Simulation summary

We ran HSE06+D3(BJ) on C14H16Cu2N8S4 in P-1 (at 1.5 GPa) and found that its volume is 10 Å³/atom. Experiment gives C14H16Cu2N8S4 (P-1) at ambient pressure a volume of 11.05 Å³/atom (100 K, diffraction).
We ran OFR2 on FeGaO4 (iron gallium oxide) in No. 109 and found that its net moment is 0.0 μB/atom.
We ran MS2 on HfTi2Se6 (hafnium titanium selenide) in No. 12 (remark: doubtful: it includes the strain energy of another functional's geometry) and found that its energy of formation is -1.0 eV/atom.
When intermetallic Pd4AuIn in No. 12 is calculated with DFT-r2SCAN, the computed band gap is 0.0 eV.